{"compound": "(11-20)-oriented CdHgSeTe surface", "space_group": "R3m, #160", "system": "4.5 Å slab", "method": "PBE+D3", "E_vac − E_CBM [eV]": 3.59}
{"compound": "BiBr3", "system": "nanosheet", "method": "PBEsol", "E_vac − E_CBM [eV]": 4.21}
{"compound": "(11-20)-oriented CdInAlO4 surface", "space_group": "R3m, #160", "system": "5.0 Å slab", "method": "PBEsol", "calculated band-gap energy [eV]": 0.85}
{"compound": "HfGeSi4N8", "space_group": "F-43m, #216", "method": "WC", "calculated max. energy gap near EF [eV]": 2.966, "calculated HOMO-LUMO gap [eV]": 2.966}
{"compound": "(10-10)-oriented TaV2Nb3N6 surface", "space_group": "P-62m, #189", "system": "8.7 Å slab", "method": "PET-OMAD-S (machine-learned potential)", "γ_surf [J/m2]": 2.77}
{"compound": "ordered GeS0.25Se0.75", "space_group": "Pm, #6", "method": "rev-vdW-DF2", "formation enthalpy [eV/atom]": -0.28}
{"compound": "ordered Ta0.75Nb0.25", "space_group": "Fm-3m, #225", "system": "Ta_{Nb}⁰ center, 32-atom cell, Ta-rich growth conditions", "method": "PBEsol", "E_form [eV]": 0.01}
{"compound": "TaCuAl", "space_group": "Amm2", "system": "neutral Cu-on-Al antisite (next to 4 Al, 2 Cu and 6 Ta), 36-atom cell", "method": "r2SCAN", "remark": "doubtful", "electronic DOS in a window of about ±0.4 eV centered on the Fermi energy [states/eV per atom]": 0.583}
{"compound": "(100)-oriented NbReGe4 surface", "space_group": "C2/m, #12", "system": "16.5 Å slab", "method": "PBEsol", "γ_surf [J/m2]": 1.50}
{"compound": "(110)-oriented ordered Si1.5Ge0.5C surface", "space_group": "C222_1, #20", "system": "13.6 Å slab", "method": "HSE06@PBE", "calculated band-gap energy [eV]": 1.09}
{"compound": "ilmenite-type LiAsO3", "space_group": "R-3, #148", "method": "r2SCAN", "V/N [Å3/atom]": 9.5, "lab value": "volume 9.48 Å³/atom (diffraction)"}
{"compound": "BaS", "system": "film with its surfaces parallel to the (110) planes, ≈11 Å thick, Ba → Pb substitution at the outermost Ba sites", "method": "PBEsol", "E_vac − E_CBM [eV]": 4.63}